CuAl2PS2 (space group I-4m2) was studied in r2SCAN meta-GGA, where its ΔEf equals -0.89 eV atom⁻¹. Al2IClBr4 (space group P1) was studied in rev-vdW-DF2, where its hole effective mass (harmonic mean over directions) equals 1.240 mₑ. CdHg5Se2Te4 (space group Cm) was studied in DFT (PBEsol), where its ΔEf equals -0.21 eV atom⁻¹. As measured, unstrained TiSi2 (C54, Fddd) has a resistivity of 15 μΩ cm. Within r2SCAN meta-GGA, C54 titanium disilicide (space group Fddd) (+2% (010) biaxial strain) is found to have a bulk resistivity at room temperature of 12.9 μΩ·cm. Within DFT (PBEsol), Mg2La2Cu2Si3Ge (space group C2) is found to have a lowest optical phonon frequency at Γ (imaginary shown as negative) of 80.90 1/cm. Sc2RuIn (space group P4/mmm) (at p = 3 GPa) was studied in DFT (PBEsol) (remark: without LO-TO splitting), where its highest Γ-point phonon frequency equals 305 1/cm. Sn2PtS6 (space group P-31m) was studied in r2SCAN meta-GGA (remark: doubtful), where its hole effective mass (harmonic mean over directions) equals 1.351 mₑ. Within r2SCAN meta-GGA, Na2BeGeSe2S2 (space group C2) is found to have an ε∞ (isotropic average) of 4.826 and a long-wavelength refractive index n∞ averaged over polarisation directions of 2.197. Within r2SCAN meta-GGA, In2Al2N3Sb (space group Pm) (+1.5% (100) biaxial strain) is found to have a longest N–neighbour distance in the first coordination sphere of 2.028 Å and a strain perpendicular to the (100) plane of -0.971 %. Within PET-OMAD-S (machine-learned potential), Mg2La2CuAgP4 (space group Cm) is found to have a mean atomic volume of 20.6 Å^3/atom. Measurements on ScCo2Sn (Fm-3m) at ambient pressure find an ordered moment of 0.55 μB (for Co, magnetization at 5 K). ScCo2Sn (space group Fm-3m) (at p = 20 GPa) was studied in vdW-DF-C09, where its electronic density of states near the Fermi level (within about 0.2 eV) equals 0.563 states/eV per atom, its mean Fermi speed equals 3.142 10⁵ m/s, its spin polarisation near the Fermi level equals 26.28 % and its maximum local spin moment equals 0.430 Bohr magnetons. GaAl2B2P5 (space group Imm2) was studied in r2SCAN meta-GGA, where its lowest optical phonon frequency at Γ (imaginary shown as negative) equals 98.64 1/cm, its mean phonon thermal conductivity κph at a temperature of 300 K equals 36.94 W m-1 K-1 and its average lattice thermal conductivity of the isotopically pure crystal at room temperature equals 38.10 W m-1 K-1.